DFT results

Calculations on Hf$_2$Ti$_2$Ni$_4$SiGe$_3$ (space group Cm) with HSE yield a theoretical E$_{gap}$ of 0.8 eV.
With GW (G₀W₀@PBEsol), we obtain for Ti$_2$N$_2$O (space group Cmc2$_1$) a theoretical E$_{gap}$ of 3.5 eV.
In experiments on bulk MoP2 (orthorhombic Cmc21), the band gap is 0 eV (metallic, no gap). Calculations on the (100) surface plane of MoP$_2$ (space group Cmc2$_1$) (film 7.8 angstroms in thickness) with MS-PBEl yield a theoretical E$_{gap}$ of 0.0 eV.
With LDA, we obtain for Ca$_2$NCl (space group P6$_3$/mmc) a theoretical E$_{gap}$ of 2.5 eV.
With HSE, we obtain for the (110) surface plane of K$_3$In$_2$Br$_5$ (space group I4/mmm) (film 13.0 angstroms in thickness) a theoretical E$_{gap}$ of 3.2 eV.
With GW (G₀W₀@r2SCAN), we obtain for the (100) surface plane of ordered Ga$_{0.5}$Al$_{0.5}$Sb (space group Pmn2$_1$) (film 13.0 angstroms in thickness) a theoretical E$_{gap}$ of 1.7 eV.
Calculations on RuB (space group P$\bar{6}$m2) with HISS yield a theoretical E$_{gap}$ of 0.0 eV.
Calculations on the (100) surface plane of TaVSi (space group P4/nmm) (film 15.8 angstroms in thickness) with HSE yield a theoretical E$_{gap}$ of 0.0 eV.